Computed values

## CsCl-type LaZn
DFT (r2SCAN) results
formation energy: -0.33 eV/atom
expt.: formation enthalpy = -0.311 eV per atom (give or take 0.053, at 298 K, by solution calorimetry in tin)

## cadmium silicon phosphide (space group I4̄2d)
HSEsol results
formation energy: -0.27 eV/atom
expt.: formation enthalpy = -108.8 kJ/mol

## Ti7Ni16Si6 (space group Fm-3m)
r2SCAN+rVV10 results
formation energy: -0.67 eV/atom

## CuIK₂O₆ (space group P3̄m1)
DFT (r2SCAN) results
formation energy: -0.91 eV/atom

## La2UO6 (space group P-3m1)
DFT (r2SCAN) results
formation energy: -3.68 eV/atom

## MnCoSn (space group P63/mmc)
DFT (r2SCAN) results
formation energy: 0.00 eV/atom

## TlAu3Te2 (space group P-3m1)
r2SCAN+rVV10 results
formation energy: -0.04 eV/atom

## As₂LaNi₂ (space group I4/mmm)
DFT-PBE results
formation energy: -0.83 eV/atom